1. Y$_2$Cl$_3$ in C2/m, no. 12: HSE06 theoretical energy band gap 1.24 eV; vs experimental value: optical gap 1.14 eV (at room temperature, from optical reflectance, on a pressed powder)
2. LiAs in P2$_1$/c, no. 14: DD-r²SCANH with spin-orbit coupling theoretical energy band gap 1.05 eV
3. Mg$_2$AuInTe$_4$ in I$\bar{4}$2m, no. 121: an optimally tuned hybrid with spin-orbit coupling theoretical energy band gap 1.62 eV
4. RbAlO$_2$ in Fd$\bar{3}$m, no. 227: HSE06+D3 theoretical energy band gap 5.21 eV
5. Be$_{31}$FeO$_{32}$ in Fmm2, no. 42: r²SCAN0 theoretical energy band gap 5.65 eV
6. Y5ThN6 in C2/m: r2SCAN theoretical energy band gap 0.00 eV
7. CdAsP in I2$_1$2$_1$2$_1$, no. 24: r²SCANh theoretical energy band gap 1.29 eV
8. La$_2$CuSb$_4$ in P$\bar{4}$m2, no. 115: r2SCAN theoretical energy band gap 0.00 eV